DFT results

Formula	Space group	Method	Result	experiment
cubic SrIn2O4	Fd-3m	HSE06 hybrid DFT	V/N 15 Å3/atom	SrIn2O4 (Pnma): volume 13.10 Å³/atom (diffraction)
orthorhombic Sr2LaCu3O7	Pmmm	r2SCAN, with independent particles	film extinction coefficient at 193 nm 0.51; film refractive index at 193 nm 1.91; layer thickness d (OD = 3, λ = 193 nm) 206 nm	-
trigonal GeAsH	P3m1	r2SCAN+rVV10	density ρ 4.07 g cm⁻³; decomposition energy (negative if stable) 105 meV atom⁻¹; cohesive energy 3.09 eV atom⁻¹	-
tetragonal Sr2MgWO6	I4/m	r2SCAN+U	density ρ 6.43 g cm⁻³; decomposition energy (negative if stable) -55 meV atom⁻¹	-
Cd2V2O7	C2/m	SCAN	net spin moment 0.0 Bohr magnetons per atom	-
orthorhombic IrP2	Fdd2	r2SCAN meta-GGA	G 142 GPa; E-modulus 347 GPa	-
orthorhombic TiVB2	Pmma	GGA-PBEsol	heat of formation -0.9 eV atom⁻¹	-
rhombohedral SnGeTe2 (0001)	R3m	r2SCAN meta-GGA	surface formation energy 0.0 J m⁻²	-